Computed values

Q: What does hybrid DFT (HSE06) give for W2KCs3S8 [P-3m1, #164]?
A: The calculated band gap is 3.02 eV.

Experimentally, Na2Ca2(CO3)3 (Amm2) has an optical gap of 6.05 eV (powder, UV cutoff edge in diffuse reflectance).
Task: estimate the DFT (r2SCAN) result for Na2Ca2(CO3)3 [Amm2].
Answer: calculated band gap 5.44 eV

Q: What does DFT (r2SCAN) give for MoHf2B2 [Immm, #71]?
A: The calculated band gap is 0.00 eV.

Task: estimate the hybrid DFT (HSE06) result for C2H3MnN9O [P2_1/c, #14].
Answer: calculated band gap 4.49 eV

Task: estimate the hybrid DFT (HSE06) result for C13H13NOS [P2_1, #4].
Answer: calculated band gap 3.89 eV

Task: estimate the hybrid DFT (HSE06) result for RhMnSe2 [Pmm2, #25].
Answer: calculated band gap 0.00 eV

Q: What does DFT (r2SCAN) give for Zn2Pd2Ca3As4 [P-3m1, #164]?
A: The calculated band gap is 0.00 eV.

Q: What does hybrid DFT (HSE06) give for UCa2Rb2O6 [C2/m, #12]?
A: The calculated band gap is 4.21 eV.

Task: estimate the r²SCAN+rVV10 result for Mg(BC4N4)2·2H2O [I-42d].
Answer: calculated band gap 5.82 eV

Task: estimate the hybrid DFT (HSE06) result for sodium hydroxide (NaOH) [P2_1/m, #11].
Answer: calculated band gap 5.37 eV

Q: What does hybrid DFT (HSE06) give for C4H10Cl2S2Zn [P2_1/c, #14]?
A: The calculated band gap is 6.06 eV.

Task: estimate the hybrid DFT (HSE06) result for Pd8Ge2Si [C2/m, #12].
Answer: calculated band gap 0.00 eV

Q: What does hybrid DFT (HSE06) give for NiAl2Si2 [Immm]?
A: The calculated band gap is 0.00 eV.

Q: What does r²SCAN+rVV10 give for YbNaP2S6 [P-1, #2]?
A: The calculated band gap is 0.00 eV.

Task: estimate the hybrid DFT (HSE06) result for tin(IV) pyrophosphate (SnP2O7) [P-1, #2].
Answer: calculated band gap 6.27 eV

Q: What does DFT (r2SCAN) give for GaAuTi2 [Cmmm, #65]?
A: The calculated band gap is 0.00 eV.

Q: What does hybrid DFT (HSE06) give for KAlGe3O8 [Cm]?
A: The calculated band gap is 5.11 eV.

Q: What does hybrid DFT (HSE06) give for TmAgSn [P63mc] (remark: 4f levels left out)?
A: The calculated band gap is 0.00 eV.

Task: estimate the hybrid DFT (HSE06) result for cobalt sulfate (CoSO4) [I-4, #82].
Answer: calculated band gap 5.24 eV

Task: estimate the hybrid DFT (HSE06) result for C24H22CuN4O4 [P-1, #2].
Answer: calculated band gap 3.12 eV

Q: What does hybrid DFT (HSE06) give for CsAg(SeO4)2 [C2/m]?
A: The calculated band gap is 2.06 eV.

Task: estimate the DFT (r2SCAN) result for Mo2Tl3KO8 [P-3m1, #164].
Answer: calculated band gap 3.62 eV

Task: estimate the DFT (r2SCAN) result for Zn3PtCa [Cmcm, #63].
Answer: calculated band gap 0.00 eV

Q: What does hybrid DFT (HSE06) give for lithium indium molybdate (LiInMo2O8) [C2/c, #15]?
A: The calculated band gap is 4.30 eV.